Simulation summary

## WC-type molybdenum phosphide, (11-20) slab, film thickness 4.8 Å
DFT-r2SCAN results
work function: 4.8 eV

## Cu4Al3 (R-3m), (11-20) slab, film thickness 5.4 Å
DFT-PBEsol results
work function: 4.3 eV

## Li2ZnSi3 (P3m1), (11-20) surface, 6.1 Å film
DFT-PBE results
work function: 4.4 eV

## ε-iron monosilicide, (001) slab, film thickness 6.7 Å
DFT-PBE results
remark: doubtful
work function: 4.6 eV

## HfNi3 (R-3m), (0001) slab, film thickness 19.0 Å
DFT-r2SCAN results
work function: 4.6 eV

## HfTiSi4 (Amm2), (010) slab, film thickness 3.6 Å
DFT-PBE results
work function: 4.5 eV

## SrCaMg4 (P6_3mc), (10-10) slab, film thickness 16.5 Å
DFT-PBEsol results
work function: 3.0 eV

## BeFeCoSi (F-43m), (110) slab, film thickness 5.6 Å
DFT-PBEsol results
remark: doubtful
work function: 5.0 eV

## LiMg2Sn (Cm), (010) slab, film thickness 6.5 Å
DFT (LDA) results
work function: 3.7 eV

## TiVSi4 (P2/c), (001) slab, film thickness 8.1 Å
DFT-r2SCAN results
work function: 4.2 eV

## Ta3CN2 (Amm2), (010) surface, 18.3 Å film
DFT-PBEsol results
work function: 4.5 eV

## GeSiCSn (P3m1), (11-20) slab, film thickness 5.6 Å
DFT-PBEsol results
work function: 5.0 eV

## Zr2Ir (I4/mcm), (101) slab, film thickness 8.5 Å
optB88-vdW results
work function: 3.3 eV

## Hf2ZrCN2 (I4mm), (110) surface, 9.1 Å film
DFT-PBEsol results
work function: 2.6 eV

## HfTiC2 (R-3m), (10-10) slab, film thickness 4.6 Å
DFT-PBEsol results
work function: 3.9 eV

## 1T-titanium ditelluride (P-3m1), ultrathin sheet, 4 layers thick
PBE+D3(BJ) results
work function: 4.8 eV
measured: TiTe2 (1T-CdI2 type, P-3m1): work function 5.5 eV ((001) face, very-low-energy electron diffraction)

## LiRh2As (Fm-3m), (110) slab, film thickness 10.3 Å
DFT (LDA) results
work function: 4.3 eV

## cubic palladium diselenide, (001) slab, film thickness 6.3 Å
DFT-PBE results
work function: 5.1 eV
measured: PdSe2 (puckered pentagonal layered, Pbca): work function 4.88 eV (film, 20 layers, Kelvin probe force microscopy)

## BeTa2 (I4/mcm), (101) slab, film thickness 9.4 Å
DFT-PBEsol results
work function: 4.1 eV

## Ta2WMoSi8 (Cmm2), (010) slab, film thickness 12.0 Å
RPBE results
work function: 4.2 eV

## ZrPbPBr (Pmn2_1), ultrathin sheet, 1-layer-thick film
PBE+D3(BJ) results
work function: 4.2 eV

## CoAgAl2 (P4/mmm), (110) slab, film thickness 4.0 Å
DFT (LDA) results
remark: doubtful
work function: 4.6 eV

## Si3C2Ge (I-4m2), (100) slab, film thickness 8.2 Å
DFT-PBEsol results
work function: 4.5 eV

## Co2PdNi (Pmmm), (110) surface, 4.2 Å film
DFT-r2SCAN results
work function: 5.0 eV